Formula, Symmetry, System, Method, Remark, Result, lab value
SrZnO2, Pnma, -, r2SCANh, -, energy of formation -2.3 eV per atom, -
Nb4GaC3, P63/mmc, -, r2SCAN meta-GGA, -, shear modulus 150 GPa; Young's modulus 370 GPa, -
MgVO3, P-1, -, r2SCAN meta-GGA, -, volume 10 Å³ per atom, MgVO3 (Cmmm): volume = 13.88 Å³/atom (diffraction)
YHf3N4, R-3m, -, r2SCAN meta-GGA, -, density 11.57 g/cm³; cohesive energy 7.22 eV/atom; states at Fermi level 0.27 per eV per atom, -
CaSnF6, Fm-3m, -, r2SCAN+rVV10, -, volume 19 Å³ per atom, -
Hf3Ni4As4, Pm, temperature: 300, Boltzmann equation in r2SCAN, -, "mean width of the phonons, as a share of their frequency, at 300 K by the Boltzmann equation in r2SCAN 1.24 %; share of the lattice thermal conductivity that is tunnelling between modes at 300 K by the Boltzmann equation in r2SCAN 2.38 %", -
Y2MgO, R-3m, -, r2SCAN meta-GGA, -, volume 21 Å³ per atom, -
ZnInSbTe, R3m, -, HSE06 hybrid DFT, -, calculated band gap 1.0 eV, -
Ca2As3, P2/c, (10-2) surface, r2SCAN meta-GGA, may be polar, surface energy 0.6 J/m², -
Tl3MnO6, R-3, -, HSE06 hybrid DFT, -, volume 14 Å³ per atom, -
GeSe, R-3m, -, r2SCAN+rVV10, -, net moment 0.0 μB per atom, -
Li3OCl, P63/mmc, -, AFQMC on the volume (with the RPA's size correction), -, volume by AFQMC 14.55 Å³ per atom; correction by AFQMC to the volume 0.6 %, -